Y3Rh2IrSn3 (P-62m) by DFT-r2SCAN => E_form -0.93 eV per atom
MgBr2 (P-3m1) by r2SCAN+rVV10 => exfoliation energy normalised by in-plane area 11.5 meV/Å²
CeScPaO6 (Cmcm) by r2SCAN+U => theoretical density 7.62 g/cm³, ΔE vs. competing phases 27 meV atom⁻¹
KAgTe (P6_3/mmc) by HSEsol => computed minimum direct band gap 1.29 eV, theoretical density 4.90 g/cm³, ΔE vs. competing phases -52 meV atom⁻¹
CsRuO3 (P-6m2) by r2SCAN+rVV10 => theoretical density 5.39 g/cm³, ΔE vs. competing phases 1 meV atom⁻¹, E_coh 4.65 eV per atom
HfTiN2Br2 (Pmmn) by r2SCAN+D3 => E_form -1.75 eV per atom
BaNiO2 (I-42d) by r2SCAN+U => E_form -1.87 eV per atom
BeB2O3F2 (R3) by an optimally tuned hybrid (PBE-based) => offset of the lowest direct gap above the band gap, calculated with the optimally tuned hybrid 0.06 eV, short-range HFX fraction αSR (tuned) 38.2 %, spread of the Wannier function used for tuning 0.76 Å²
MnSO3F2 (Cc) by r2SCAN+U => magnetic moment 0.00 μB per atom
Ta3O7F (Cmm2) by DD-r2SCANH with spin-orbit coupling => computed bandgap 4.12 eV
SrCr2O3 (Cmmm) by r2SCAN+rVV10 => volume 13.3 Å³ per atom
Np3Ni20B6 (Fm-3m) by DFT-r2SCAN (remark: the magnetic order is undecided) => magnetic moment 0.34 μB per atom
K3Na2Se4I (R-3m) by r2SCAN+rVV10 => E_form -1.16 eV per atom
CaScO2Cl (C2/m) by DFT-HSE06 => computed minimum direct band gap 6.46 eV, theoretical density 2.89 g/cm³, ΔE vs. competing phases 8 meV atom⁻¹
Cs2TiSiO5 (C2/m) by DFT-r2SCAN => volume 20.3 Å³ per atom
NiRuF6 (R-3) by r2SCAN+rVV10 => volume 11.6 Å³ per atom
YCo2Ga3 (P6/mmm), no spin by DFT-r2SCAN => E_form -0.39 eV per atom
ReIrGa6 (Pmn2_1) by DFT-r2SCAN => theoretical density 9.13 g/cm³, ΔE vs. competing phases -38 meV atom⁻¹, E_coh 4.28 eV per atom
KPb2 (P63/mmc) by DFT-PBE => theoretical density 6.84 g/cm³, ΔE vs. competing phases -11 meV atom⁻¹, E_coh 2.44 eV per atom, density of states at the Fermi energy 0.42 per eV per atom
CsIr2GeSb (I4mm) by DFT-r2SCAN => magnetic moment 0.00 μB per atom
KGaH4 (I4_1/amd) by DFT-HSE06 => volume 15.3 Å³ per atom [lab value: KGaH4 (Pnma): volume = 15.26 Å³/atom (diffraction)]
LiBeBN2 (I-4m2) by DFT-r2SCAN => volume 8.6 Å³ per atom
double perovskite Sr2NiOsO6 (I4/m) by r2SCAN+U => E_form -2.16 eV per atom
Li4PbSb2 (R-3m) by HSE06 with spin-orbit coupling => difference between the direct and fundamental band gaps (HSE06+SOC) 0.00 eV, Eg(HSE06) − Eg(HSE06+SOC) 0.33 eV